Pd3Cu3Sb2 (Pmm2); LAK (remark: doubtful: it includes the strain energy of another functional's geometry); formation enthalpy: -0.1 eV per atom
Li2TaNbO6 (R-3); HSEsol; theoretical lowest direct bandgap: 4.309 eV
VCl$_3$, 2D slab; DFT (r2SCAN) (remark: not the ground state); total magnetic moment per atom: 0.0 Bohr magnetons per atom
monoclinic Zr$_2$As$_3$NS$_{12}$ (Pm, No. 6); PET-MAD-S 1.6 (machine-learned potential); V/N: 25 Å³ per atom
tetragonal Sr$_2$BiNbO$_6$ (P4/mmm, No. 123); DFT (PBE); mean density of states in a window of roughly ±0.2 eV centred on E$_F$: 0.131 states/eV per atom
Pb2InNbO6 (Amm2), -1% biaxial strain in the (100) plane; SevenNet-0 (machine-learned potential); strain energy: 0.899 meV/atom; average in-plane stress (tensile positive): -0.976 GPa
tetragonal Gd$_2$O$_3$ (P$\bar{4}$m2, No. 115); DFT (PBEsol); V/N: 16 Å³ per atom [measured: Gd2O3 (Ia-3): volume = 15.70 Å³/atom (diffraction)]
rhombohedral Bi$_2$Te$_3$ (R$\bar{3}$m, No. 166), (0001) biaxial strain, ε = +1.2%; PBE+D3; V/N: 35 Å³ per atom [measured: unstrained Bi2Te3 (R-3m): volume = 33.95 Å³/atom (diffraction)]
Sc5InN6 (P2/m); DFT (PBE); conduction-band effective mass: 0.27 m0
trigonal Cs3Sb2Br9 (P-3m1), -1% uniaxial strain along [1-100]; hybrid DFT (HSE06); theoretical band-gap energy: 2.6 eV [measured: unstrained Cs3Sb2Br9 (P-3m1): optical gap = 2.52 eV (powder, absorption edge)]
Ge2As2Te5 (P-3m1); DFT (LDA); theoretical lowest direct bandgap: 0.197 eV
monoclinic ordered CdS$_{0.5}$Se$_{0.25}$Te$_{0.25}$ (C2/m, No. 12); DFT (PBE); mean density of states in a window of roughly ±0.2 eV centred on E$_F$: 0.166 states/eV per atom
orthorhombic In$_2$AlP$_2$Sb (Imm2, No. 44), (100) biaxial strain, ε = +1.5%; DFT (PBE); V/N: 28 Å³ per atom
monoclinic SnWO$_5$ (Cm, No. 8); DFT (PBEsol); V/N: 13 Å³ per atom
rhombohedral AlBAs$_2$ (R3m, No. 160), +3% axial strain in the [0001] direction; DFT (r2SCAN); strain energy: 10.85 meV/atom; stress along the uniaxial loading direction (positive for tension): 6.279 GPa
hexagonal ordered CdS$_{0.5}$Se$_{0.5}$ (P$\bar{6}$m2, No. 187), (0001) biaxial strain, ε = -1.2%; SevenNet-0 (machine-learned potential); strain energy: 2.069 meV/atom; average in-plane stress (tensile positive): -1.239 GPa
Ag2Te (I4/mmm); DFT (PBEsol); formation enthalpy: 0.0 eV per atom [measured: Ag2Te (P21/c): formation enthalpy = -37.24 kJ/mol]
CdSnO2 (P4mm), on the lattice of MgSnO2; HSE06@PBE; theoretical lowest direct bandgap: 1.559 eV
rock-salt HfN (Fm$\bar{3}$m, No. 225); DFT (PBE) (remark: without LO-TO splitting); ω$_{max}$(Γ): 487 cm-1
CoPt3Ge4 (Pm), +1.6% biaxial strain in the (010) plane; DFT (PBE); V/N: 16 Å³ per atom
TiSn$_2$S$_6$, 2D slab, biaxial in-plane strain ε = +2.25%; TPSS; electron affinity (EA): 5.9 eV
Ruddlesden-Popper Sr$_2$SnO$_4$ (I4/mmm, No. 139), +2% biaxial strain in (100), no Poisson relaxation; B3LYP; theoretical band-gap energy: 4.5 eV [measured: unstrained Sr2SnO4 (Cmce): optical gap = 4.6 eV (roughly, at an unstated temperature, by optical absorption)]
tetragonal ScP$_2$S$_4$I (P4/mmm, No. 123), pressurized to 1.5 GPa; DFT (r2SCAN); mean density of states in a window of roughly ±0.2 eV centred on E$_F$: 0.263 states/eV per atom
MnFe2Pd3 (P4/mmm); DFT (PBEsol); mean density of states in a window of roughly ±0.2 eV centred on E$_F$: 0.732 states/eV per atom; spin polarization near E$_F$: -59.66 %; maximum local spin moment: 3.797 Bohr magnetons